First-principles data

Task: estimate the GGA-PBE result for NbSiC2 (space group P3m1) (+1% biaxial strain in the (0001) plane).
Answer: volume per atom 13 Å3/atom

Task: estimate the GGA-PBEsol result for Ge2SnSiO8 (space group No. 6) (-1% biaxial strain parallel to (001)).
Answer: me* 0.26 m0

Task: estimate the GGA-PBE result for Ga2ScN3 (space group No. 186).
Answer: density ρ 4.929 g/cm^3, average nearest-neighbor distance 1.993 Å, a 3.317 Å, c 16.02 Å and ⟨d⟩ from the Sc site to its 4 NNs 2.067 Å

Q: What does PBE+D3(BJ) give for BiSb2Se3 (space group P3m1)?
A: The formation energy is -0.3 eV per atom.

Q: What does MACE-MPA-0 (machine-learned potential) give for BaMn2Sb2 (space group No. 139) (uniaxial [110] strain of +1.2%) (remark: not the ground state)?
A: The energy relative to the unstrained structure is 0.475 meV atom⁻¹ and the uniaxial stress σ (positive in tension) is 0.480 GPa.

Q: What does GGA-PBEsol give for zinc(II) chloride (space group No. 58)?
A: The volume per atom is 20 Å3/atom.
Experiment gives ZnCl2 (P21/c) a volume of 25.10 Å³/atom (diffraction).

Q: What does PET-OMat-S (machine-learned potential) give for AlWCo4 (space group No. 216)?
A: The volume per atom is 12 Å3/atom.

Task: estimate the PBE+D3 result for K5NBr2 (space group No. 123) (2 GPa) (remark: doubtful).
Answer: N(E) within ~0.2 eV of EF 0.134 states/eV per atom